{"compound": "NiSO4·H2O", "space_group": "C2/c", "method": "RPBE", "isotropic shear modulus [GPa]": 29.7, "polycrystalline elastic modulus E [GPa]": 74.5, "ν_iso": 0.256, "elastic constant C11 [GPa]": 116, "elastic constant C12 [GPa]": 51.7, "elastic constant C13 [GPa]": 25.8}
{"compound": "2H-tungsten diselenide", "observed": "formation enthalpy -185.3 kJ/mol (298 K)", "method": "DFT-PBEsol", "formation energy [eV per atom]": -0.59}
{"compound": "rock salt nickel oxide", "method": "r²SCAN0", "remark": "in its own antiferromagnetic order", "magnetic moment per atom [μ_B/atom]": 0.00}
{"compound": "hexagonal phosphorus pentoxide", "space_group": "R3c", "observed": "formation enthalpy -2984 kJ/mol (hexagonal, single crystal, 298.15 K, relative to white phosphorus)", "method": "PBE0", "formation energy [eV per atom]": -2.03}
{"compound": "rhombohedral YFe3", "space_group": "R-3m", "observed": "a = 5.133, c = 24.6 Å (PuNi3 type)", "method": "RPBE", "lattice parameter a [Å]": 5.187, "c lattice constant [Å]": 24.584}
{"compound": "tetragonal calcium tungstate (CaWO4)", "space_group": "I41/a", "observed": "bulk modulus 78 GPa", "method": "revTPSS", "bulk modulus B_0 [GPa]": 78}
{"compound": "UO2", "space_group": "Fm-3m", "observed": "volume 13.63 Å³/atom (diffraction)", "method": "PET-OMat (a learned potential that was trained on PBE), at its own relaxed structure and not DFT's", "average volume per atom [A^3/atom]": 13.3}
{"compound": "trigonal tellurium", "space_group": "P3121", "system": "after r2SCAN+rVV10 structural relaxation", "observed": "band gap 0.34 eV (300 K)", "method": "evGW0", "calculated VBM–CBM gap [eV]": 0.55}
{"compound": "wolframite indium tantalate", "space_group": "P2/c", "method": "DFT-PBEsol", "formation energy [eV per atom]": -2.41}
{"compound": "Y-124 (Y124)", "method": "r²SCAN+rVV10", "remark": "in its own antiferromagnetic order", "magnetic moment per atom [μ_B/atom]": 0.00}
{"compound": "monoclinic titanium trisulfide (TiS3)", "space_group": "P21/m", "observed": "a = 4.973, b = 3.405, c = 8.815 Å (powder XRD at room temperature, on the paper's own axes)", "method": "r²SCAN0", "lattice parameter a [Å]": 5.018, "unit-cell parameter b [Å]": 3.397, "c lattice constant [Å]": 9.031, "angle β between lattice vectors a and c [°]": 97.60}
{"compound": "calcium metagermanate perovskite", "space_group": "Pnma", "method": "HSEsol", "calculated minimum direct energy gap [eV]": 4.26}
{"compound": "orthorhombic copper zinc silicon sulfide", "observed": "a = 7.437, b = 6.4, c = 6.139 Å (single crystal, 296 K, single-crystal X-ray diffraction, on the paper's own axes)", "method": "BLYP", "lattice parameter a [Å]": 7.529, "unit-cell parameter b [Å]": 6.610, "c lattice constant [Å]": 6.280}
{"compound": "tetragonal mercurous fluoride (HgF)", "space_group": "I4/mmm", "observed": "a = 3.66, c = 10.9 Å (calomel type (D3_1))", "method": "PBE0", "lattice parameter a [Å]": 3.814, "c lattice constant [Å]": 10.878}
{"compound": "cubic yttrium hexaboride (YB6)", "space_group": "Pm-3m", "observed": "Young's modulus 383 GPa", "method": "DFT-HSE06", "isotropic shear modulus [GPa]": 82.5, "polycrystalline elastic modulus E [GPa]": 215, "ν_iso": 0.302, "elastic constant C11 [GPa]": 485, "elastic constant C12 [GPa]": 28.7, "elastic constant C13 [GPa]": 28.7}
{"compound": "Ba4B11O20F", "space_group": "Cmc21", "observed": "volume 12.04 Å³/atom (296 K, diffraction)", "method": "DFT-PBE", "average volume per atom [A^3/atom]": 12.6}
{"compound": "orthorhombic iodine", "observed": "Debye temperature 109 K (calorimetric)", "method": "optB86b-vdW", "longitudinal elastic wave velocity [km/s]": 2.32, "transverse sound velocity v_t [km/s]": 1.38, "Debye characteristic temperature [K]": 119}
{"compound": "GdB6", "space_group": "Pm-3m", "observed": "ordered moment 6.9 μB (for Gd, neutron diffraction)", "method": "LAK", "Gd spin moment [μB]": 7.00}
{"compound": "rock salt lanthanum nitride", "observed": "Debye temperature 300 K (calorimetric)", "method": "DFT-HSE06", "Debye characteristic temperature [K]": 419}
{"compound": "hexagonal Hg3AsS4Br", "space_group": "P63mc", "method": "vdW-DF-cx", "calculated minimum direct energy gap [eV]": 1.64}
{"compound": "rutile-type ruthenium dioxide", "method": "revPBE+D3", "Ru spin moment [μB]": 0.00}
{"compound": "wurtzite InN", "space_group": "P63mc", "observed": "a = 3.544, c = 5.718 Å (wurtzite)", "method": "AM05", "lattice parameter a [Å]": 3.538, "c lattice constant [Å]": 5.713}
{"compound": "C15 ZrCr2", "space_group": "Fd-3m", "method": "HSEsol", "remark": "in its own antiferromagnetic order", "magnetic moment per atom [μ_B/atom]": 0.00}
{"compound": "PrAs", "space_group": "Fm-3m", "observed": "volume 26.96 Å³/atom (diffraction)", "method": "RPBE", "average volume per atom [A^3/atom]": 29.0}
{"compound": "alpha-bismuth triborate", "space_group": "C2", "method": "SCAN", "calculated minimum direct energy gap [eV]": 4.66}
{"compound": "defect chalcopyrite cadmium thiogallate", "method": "HSEsol", "formation energy [eV per atom]": -0.82}
{"compound": "trigonal rubidium hexafluorozirconate (Rb2ZrF6)", "space_group": "P-3m1", "observed": "volume 17.60 Å³/atom (diffraction)", "method": "r²SCAN+D4", "average volume per atom [A^3/atom]": 17.0}
{"compound": "huntite-type gadolinium iron borate", "method": "optB88-vdW", "Gd spin moment [μB]": 6.82, "Fe spin moment [μB]": 3.77}
{"compound": "cubic La3Te4", "space_group": "I-43d", "observed": "a = 9.634 Å (Th3P4 type)", "method": "vdW-DF-cx", "lattice parameter a [Å]": 9.558}
{"compound": "orthorhombic cadmium antimonide (CdSb)", "space_group": "Pbca", "system": "after r2SCAN+rVV10 structural relaxation", "observed": "band gap 0.48 eV (orthorhombic)", "method": "G0W0 and the Wannier-Mott model, for the lowest exciton, which may be dark or indirect", "remark": "estimated for the indirect exciton, with the direct one at 0.73 eV, and with the binding by the Wannier–Mott model", "calculated optical energy gap [eV]": 0.48}
{"compound": "ω-tungsten diboride", "method": "DFT-HSE06", "isotropic shear modulus [GPa]": 252, "polycrystalline elastic modulus E [GPa]": 609, "ν_iso": 0.209, "elastic constant C11 [GPa]": 645, "elastic constant C12 [GPa]": 151, "elastic constant C13 [GPa]": 198}
{"compound": "matlockite-type lead fluorobromide", "method": "r²SCANh", "calculated VBM–CBM gap [eV]": 3.56}